Task: estimate the PBE+D3(BJ) result for K₂Te₃ in Pnma, #62 (remark: doubtful: the k-points may have missed a band edge, or a crossing of bands).
Answer: calculated VBM–CBM gap 0.67 eV

Task: estimate the r2SCAN result for Ce₃Sn in Pm3̄m, #221.
Answer: net magnetic moment μ 0.96 μB/atom

Task: estimate the PBE result for a 2D sheet of InGaSSe.
Answer: electron affinity 4.54 eV

Task: estimate the PBEsol result for β-NbNO (+3% (001) biaxial strain).
Answer: a-axis lattice constant 5.102 Å, length of lattice vector b 5.167 Å, lattice parameter c 5.082 Å, ρ_calc 6.221 g cm⁻³, nearest-neighbor distance averaged over all atoms 2.048 Å and shortest bond length from Nb to its first coordination sphere 2.038 Å
In experiments on NbNO (P21/c), a = 4.97, b = 5.033, c = 5.193 Å (298 K, X-ray diffraction, on the paper's own axes).

Q: What does LDA+SOC give for rock salt GeSe in Fm3̄m, #225 (remark: doubtful: the gap is so narrow that the bands may be crossed or inverted)?
A: The calculated E_g (direct) is 0.079 eV.
As measured, GeSe (Pnma) has a smallest direct gap of 1.15 eV (single crystal, room-temperature absorption).

Q: What does LDA give for GaAlNP in Pmm2 (+2% biaxial strain in the (001) plane) (remark: doubtful)?
A: The density of electronic states g(E) within roughly 0.2 eV on either side of the Fermi level is 0.022 states/eV per atom.

Q: What does optB88-vdW give for MoC in P6₃/mmc, #194?
A: The E_form is -0.12 eV per atom.
When MoC (simple hexagonal, P-6m2) is measured, the formation enthalpy is -8.4 kJ/mol (298 K).

Task: estimate the r2SCAN result for ordered Sc₀.₅Al₀.₅N in P3m1, #156 (+0.75% [0001] uniaxial strain).
Answer: ΔE vs. the undeformed cell 0.272 meV atom⁻¹ and uniaxial stress (tension positive) 0.973 GPa

Q: What does revPBE give for NiAg₂Zn in P4/mmm, #123?
A: The density of electronic states g(E) within roughly 0.2 eV on either side of the Fermi level is 0.328 states/eV per atom and the Fermi velocity averaged over the Fermi surface is 5.983 10⁵ m/s.

Q: What does PBEsol give for BaYAs in I4/mmm, #139 (+1% (110) biaxial strain)?
A: The density of electronic states g(E) within roughly 0.2 eV on either side of the Fermi level is 1.051 states/eV per atom.

Task: estimate the r²SCAN+D3(BJ) result for AgNS₂ in Imm2, #44.
Answer: a-axis lattice constant 2.800 Å, length of lattice vector b 9.666 Å, lattice parameter c 5.212 Å, ρ_calc 4.378 g cm⁻³, nearest-neighbor distance averaged over all atoms 1.772 Å and shortest bond length from Ag to its first coordination sphere 2.135 Å

Q: What does PBEsol give for Mg2SmNd in Fm-3m (on the lattice of Li2SmNd)?
A: The density of electronic states g(E) within roughly 0.2 eV on either side of the Fermi level is 4.013 states/eV per atom, the Fermi velocity averaged over the Fermi surface is 0.768 10⁵ m/s, the near-E_F spin polarization is 81.03 % and the largest local magnetic moment (spin contribution) is 5.790 μB.

Task: estimate the PBE+D3(BJ) result for BiSbSe₃ in R3m, #160.
Answer: isotropic shear modulus μ (Hill approximation) 25.38 GPa, Young's modulus (Voigt–Reuss–Hill average) 63.00 GPa, elastic stiffness c11 90.04 GPa, elastic stiffness c12 24.51 GPa, elastic stiffness c13 25.70 GPa and elastic stiffness c33 48.37 GPa

Task: estimate the PET-OMAD-S+D3(BJ) (machine-learned potential) result for In3Al4P3As4 in R3m (-0.8% biaxial strain in the (0001) plane).
Answer: volume per atom 23.0 A^3/atom

Q: What does r2SCAN give for 8H-SiC in P6₃mc, #186 (-0.75% [112̄0] uniaxial strain)?
A: The electron effective mass is 0.38 m0.
In experiments on unstrained SiC (phase not stated), the electron mass is 0.6 m_e (mean value).

Task: estimate the WC result for GaAs (-3% [001] uniaxial strain).
Answer: calculated VBM–CBM gap 0.00 eV
Experimentally, unstrained GaAs (sphalerite, F-43m) has a band gap of 1.42 eV (298 K).

Q: What does PBE give for Pb₂HfTiO₆ in P4/mmm, #123 (remark: doubtful: it includes the strain energy of another functional's geometry)?
A: The E_form is -2.42 eV per atom.

Q: What does SevenNet-l3i5 (machine-learned potential) give for La₂TiMnS₆ in Fm3̄m, #225?
A: The lowest q = 0 optical phonon frequency ν_opt (minus sign if imaginary) is -153.7 cm-1.

Task: estimate the rev-vdW-DF2 result for Mo₄S₄SeTe₃ in P3m1, #156 (+0.5% (0001) biaxial strain).
Answer: volume per atom 21.0 A^3/atom

Q: What does PBEsol give for Ti₈C₅ in R3̄m, #166 (+0.5% (0001) biaxial strain)?
A: The density of electronic states g(E) within roughly 0.4 eV on either side of the Fermi level is 0.490 states/eV per atom, the ΔE vs. the undeformed cell is 0.804 meV atom⁻¹ and the average in-plane stress (σ_xx + σ_yy)/2 (tensile > 0) is 2.111 GPa.

Q: What does MACE-MPA-0 (machine-learned potential) give for Nb₂C in P3̄m1, #164 ((0001) plane strained biaxially by +1%, remaining dimensions unchanged)?
A: The ΔE vs. the undeformed cell is 4.642 meV atom⁻¹ and the average in-plane stress (σ_xx + σ_yy)/2 (tensile > 0) is 5.106 GPa.

Task: estimate the r2SCAN result for Cu₂InGaO₄ in C2/m, #12 (remark: doubtful).
Answer: harmonic average of the effective mass of holes over crystal directions 2.934 m0

Q: What does r2SCAN give for KCaCrO3 in Cmce?
A: The net magnetic moment μ is 0.00 μB/atom.

Q: What does PBE give for FeAg in P4/mmm, #123?
A: The ρ_calc is 9.038 g cm⁻³, the nearest-neighbor distance averaged over all atoms is 2.721 Å, the a-axis lattice constant is 2.721 Å, the lattice parameter c is 4.062 Å and the average nearest-neighbor distance at the 12-coordinate Ag site is 2.772 Å.

Task: estimate the PET-OMat-S (machine-learned potential) result for ScInAlN₃ in I4mm, #107 (remark: without LO-TO splitting).
Answer: top zone-centre optical mode 688 cm-1

Task: estimate the MS2 result for CuSnZnO₃ in P4mm, #99 (remark: doubtful).
Answer: density of electronic states g(E) within roughly 0.4 eV on either side of the Fermi level 0.235 states/eV per atom

Q: What does PBE+SOC give for PdPTe in Cm, #8?
A: The density of electronic states g(E) within roughly 0.2 eV on either side of the Fermi level is 0.438 states/eV per atom and the Fermi velocity averaged over the Fermi surface is 7.289 10⁵ m/s.

Task: estimate the PBE result for FeMnNi in Fmm2, #42 (+2% [100] uniaxial strain).
Answer: density of electronic states g(E) within roughly 0.4 eV on either side of the Fermi level 1.333 states/eV per atom, largest local magnetic moment (spin contribution) 2.055 μB, ΔE vs. the undeformed cell 2.233 meV atom⁻¹ and uniaxial stress (tension positive) 3.130 GPa

Task: estimate the GW (G0W0@PBEsol) result for rutile GeO₂ in P4₂/mnm, #136.
Answer: calculated E_g (direct) 3.669 eV
As measured, it has a band gap of 4.6 eV (rutile, single crystal, spectroscopic ellipsometry).

Task: estimate the r2SCAN result for InS in F4̄3m, #216.
Answer: volume per atom 30.5 A^3/atom
In the lab, InS (Pnnm) shows a volume of 23.29 Å³/atom (diffraction).

Q: What does optB88-vdW give for GeSc2SeTe3 in R3m?
A: The density of electronic states g(E) within roughly 0.2 eV on either side of the Fermi level is 0.159 states/eV per atom.

Task: estimate the PBEsol result for ordered MnSn₀.₅Si₀.₅ in P6̄m2, #187 (remark: doubtful).
Answer: density of electronic states g(E) within roughly 0.4 eV on either side of the Fermi level 0.683 states/eV per atom and near-E_F spin polarization 15.05 %